PbRb2Te2 [Ibam, No. 72] by HSE06 hybrid DFT => volume 48 Å³ per atom
SrZrBiSbO8 [Cm] by SevenNet-0 (machine-learned potential) => volume 15 Å³ per atom
A15 PtMo3 [Pm-3n, No. 223], -2% biaxial strain in the (001) plane by DFT (PBEsol) => volume 15 Å³ per atom [expt.: unstrained PtMo3 (Pm-3n): volume = 15.50 Å³/atom (diffraction)]
Ag2HgSiS4 [Pmn21], -4.5% biaxial strain in the (001) plane by r2SCAN meta-GGA => volume 21 Å³ per atom
face-centered cubic Rn, started as R-3m by rVV10 => volume 59 Å³ per atom
GaAl3P3Bi [R3m, No. 160] by HISS+SOC => volume 23 Å³ per atom
Hg3Mn2Hf [P4/mmm, No. 123] by HSE06 hybrid DFT => volume 20 Å³ per atom
VRb3Te4 [I-43m, No. 217] by HSE06 hybrid DFT => volume 43 Å³ per atom
AlGa3Co4 [R-3m, No. 166], at 4.5 GPa by PET-MAD-S 1.6 (machine-learned potential) => volume 11 Å³ per atom
Zn6AgHf [P4/mmm, No. 123] by BEEF-vdW => volume 16 Å³ per atom
VTiZrN4 [Cmc21, No. 36] by HISS => volume 10 Å³ per atom
W2ZrO8 [P-3m1, No. 164] by rev-vdW-DF2 => volume 16 Å³ per atom [expt.: W2ZrO8 (P213): volume = 17.44 Å³/atom (diffraction)]
Sc2Mg2O5 [P63/mmc, No. 194], -1.5% uniaxial strain along [1-100] by HSE06 hybrid DFT => volume 12 Å³ per atom
Al2Au5Ca2 [P4/mmm, No. 123] by DFT-LDA => volume 19 Å³ per atom
CaSnSb2 [I-42d] by PET-OMAD-S (machine-learned potential) => volume 35 Å³ per atom
InNiAu2 [I4/mmm, No. 139] by optB86b-vdW => volume 17 Å³ per atom
V2Cu [Fmmm], +0.8% biaxial strain in the (001) plane by WC => volume 13 Å³ per atom
Sn2Ag2Sr [P4/nmm, No. 129] by r2SCAN+rVV10+SOC => volume 25 Å³ per atom [expt.: Sn2Ag2Sr (I4/mmm): volume = 25.58 Å³/atom (diffraction)]
W [Pm-3n, No. 223], +1% uniaxial strain along [111] by SevenNet-l3i5 (machine-learned potential) => volume 16 Å³ per atom [expt.: unstrained W (Pm-3n): volume = 16.42 Å³/atom (diffraction)]
PtRaCl6 [R-3m, No. 166] by HSE06 hybrid DFT => volume 28 Å³ per atom
Al3B4N7 [R3m, No. 160], -0.5% uniaxial strain along [11-20] by PET-MAD-S 1.6 (machine-learned potential) => volume 8 Å³ per atom
IrZrSi [P-62m, No. 189] by r2SCAN+SOC => volume 17 Å³ per atom
K4PtP2 [R-3m] by r2SCAN meta-GGA => volume 34 Å³ per atom
Cu3Mn3Se8 [R-3m, No. 166], spins parallel by DFT (PBEsol) => volume 19 Å³ per atom
Al3FeSc4 [P4/mmm, No. 123], +1.6% biaxial strain in the (001) plane by OFR2 => volume 18 Å³ per atom
NiCu [Pmma, No. 51] by DFT (PBEsol) => volume 11 Å³ per atom
W3NbS3Se5 [P3m1, No. 156], -1% biaxial strain in the (0001) plane by r2SCAN+D3(BJ) => volume 20 Å³ per atom
ZnCd4S4Se [R3m, No. 160] by DFT (PBEsol) => volume 24 Å³ per atom
Ta4MnRu [Pmmn] by r2SCAN meta-GGA => volume 16 Å³ per atom
PtRh3Y4 [P4/mmm, No. 123], +1% biaxial strain in the (110) plane by PET-MAD-S 1.6 (machine-learned potential) => volume 20 Å³ per atom
V2CsS2O [P4/mmm, No. 123] by DFT (PBEsol) => volume 19 Å³ per atom
AlGaZnSe3Te [P1, No. 1] by r2SCAN meta-GGA => volume 26 Å³ per atom